We ran HSE06 on Sc2RuIr [Cmmm, #65] and found that its computed band gap Eg is 0.0 eV.

We ran PBEsol on Ag2SnSb [R-3m, #166] and found that its crystal density is 8.476 g/cm3, its mean nearest-neighbor separation is 2.887 angstrom, its lattice parameter a is 4.495 angstrom, its lattice parameter c is 15.32 angstrom and its ⟨d⟩ from the Ag site to its 6 NNs is 2.892 angstrom.

We ran r2SCAN on half-Heusler HfPdSn [F-43m] (-2.4% biaxial strain in the (111) plane) and found that its volume per atom is 20 Å³/atom. Measurements on unstrained HfPdSn (F-43m) find a volume of 20.83 Å³/atom (diffraction).

When BaSrBi2O2S3 [Cm] is calculated with LDA, the electron effective mass m* is 0.41 m₀.

We ran rev-vdW-DF2 on ZrSe [P63mc, #186] and found that its ΔEf is -0.9 eV per atom.

When zinc-blende MgSe [F-43m] (+0.8% biaxial strain in the (001) plane) is calculated with DD-r2SCANH, the computed band gap Eg is 4.4 eV. As measured, unstrained MgSe (zincblende, F-43m) has a band gap of 4.0 eV.

When BeOsPb [I4mm] is calculated with LAK, the ΔEf is 0.4 eV per atom.

When VMo2W3 [P4/mmm, #123] is calculated with r2SCAN, the density of states N(E) averaged over approximately EF ± 0.2 eV is 0.452 states/eV per atom.

We ran BLYP on ordered LiSe0.75S0.25 [P3m1, #156] (under +5.4% shear between [0001] and [11-20]) and found that its energy difference ΔE with respect to the unstrained lattice is 0.065 meV atom⁻¹ and its tangential stress is 0.111 GPa.

When ordered Mg0.8Zn0.2O [Immm, #71] ((010)-plane biaxial strain: -3%) is calculated with HSE06, the computed smallest valence-to-conduction band gap at the same k-point is 5.741 eV.

When La2YGa [P4/mmm, #123] (constrained to the La2YSn lattice) is calculated with r2SCAN (remark: doubtful), the density of states N(E) averaged over approximately EF ± 0.2 eV is 0.978 states/eV per atom.

We ran rVV10 on PNO2F6 [Cmmm] (at 0.5 GPa) and found that its frequency of the lowest Γ-point optical mode (negative values denote imaginary frequencies) is 17.29 cm^-1.